8H hexagonal perovskite Ta3Ba4LiO12 by r2SCAN0 → theoretical least direct gap 5.85 eV
In2Na2GeSe6 in Cc, no. 9 by AM05 → theoretical least direct gap 1.49 eV [experiment: band gap = 2.47 eV (monoclinic)]
kamiokite (Mo3Fe2O8), using the r2SCAN+U-optimized structure by B3LYP → theoretical least direct gap 2.27 eV [experiment: band gap = 1.08 eV (300 K, ellipsometry)]
anduoite (ruthenium diarsenide), based on the r2SCAN crystal structure by QSGW with the vertex → theoretical least direct gap 1.18 eV
cubic perovskite potassium niobium oxide by r2SCAN+rVV10 → theoretical least direct gap 2.63 eV
rubidium tin bromide RbSn2Br5 in I4/mcm, no. 140, after r2SCAN+rVV10 structural relaxation by QSGW → theoretical least direct gap 4.88 eV [experiment: optical gap = 3.2 eV (powder, optical spectroscopy)]
Y3Sc2Al3O12 in Ia-3d, on the r2SCAN structure by G0W0 from PBE → theoretical least direct gap 6.77 eV [experiment: band gap = 6.0 eV (garnet, 298 K)]
tetragonal thallium monosulfide in I4/mcm, no. 140, after r2SCAN+rVV10 structural relaxation by an optimally tuned hybrid with spin-orbit coupling → theoretical least direct gap 1.33 eV [experiment: TlS (TlS II, α-NaFeO2 type, R-3m): optical gap = 1.0 eV (298 K, metastable high-pressure phase, measured at ambient pressure; approximate, ±0.1 eV, optical absorption)]
Pb2Nb2O15Se4 in C2/c, no. 15, based on the r2SCAN crystal structure by r2SCAN0 → theoretical least direct gap 4.85 eV
table salt (NaCl), based on the r2SCAN crystal structure by evGW0 → theoretical least direct gap 8.99 eV [experiment: band gap = 8.5 eV]
cesium silver antimony chloride double perovskite by HSE06, corrected for spin-orbit coupling → theoretical least direct gap 3.23 eV
manganese phosphorus trisulfide (MnPS3) in C2/m, no. 12 by PBE+D3 (remark: D3 may have made this false) → theoretical least direct gap 1.08 eV [experiment: band gap = 2.94 eV (layered MPS3 structure, 5 K, optical)]
cubic scandium(III) oxide in Ia-3, no. 206, based on the r2SCAN crystal structure by LC-ωPBE → theoretical least direct gap 11.25 eV [experiment: band gap = 5.7 eV]
thallium niobium sulfide Tl4Nb2S11 in P-1, no. 2, after r2SCAN+rVV10 structural relaxation by mTASK → theoretical least direct gap 1.81 eV
barium gallium tin selenide Ba4Ga4SnSe12 in P-42_1c, no. 114, after r2SCAN+rVV10 structural relaxation by PBEsol-1/2 → theoretical least direct gap 2.06 eV [experiment: band gap = 2.16 eV (tetragonal)]
α-cesium lead trichloride, after r2SCAN+rVV10 structural relaxation by HSE06 hybrid DFT → theoretical least direct gap 2.65 eV